## Sn₂CoCu₅ in No. 25, at a pressure of 2.5 GPa
DFT-PBE results
V/N: 14 Å3/atom

## PtMnGe in No. 189
DFT-PBE results
V/N: 16 Å3/atom

## ordered Si₀.₅Ge₀.₂₅Sn₀.₂₅ in No. 115, biaxially strained by +2.4% in the (001) plane
DFT-PBE results
V/N: 26 Å3/atom

## NiCoSi₄ in No. 166, biaxially strained by +2% in the (10-10) plane
CHGNet 0.3.0 (machine-learned potential) results
V/N: 13 Å3/atom

## MgSnSeTe in No. 156
DFT-PBE results
V/N: 35 Å3/atom

## TaLaO₂Se₂ in No. 166
SevenNet-l3i5 (machine-learned potential) results
V/N: 19 Å3/atom

## CSi₃ in No. 156, -0.5% strain applied along the [0001] axis
GFN1-xTB (tight binding) results
V/N: 16 Å3/atom

## KMnGaF6 in Imma
PBE+U results
V/N: 16 Å3/atom

## SnSb in P6/mmm, at 6 GPa
DFT-r2SCAN results
V/N: 26 Å3/atom
lab value: SnSb (Fm-3m) at ambient pressure: volume 28.79 Å³/atom (diffraction)

## ordered Cd₀.₂Hg₀.₈S in No. 119
DFT-PBEsol results
V/N: 25 Å3/atom

## ordered Sb₂S₁.₅Te₁.₅ in No. 12
DFT (LDA) results
V/N: 28 Å3/atom

## fcc platinum, at a pressure of 4.5 GPa
MACE-MPA-0 (machine-learned potential) results
V/N: 15 Å3/atom
lab value: Pt (Fm-3m) at ambient pressure: volume 15.08 Å³/atom (diffraction)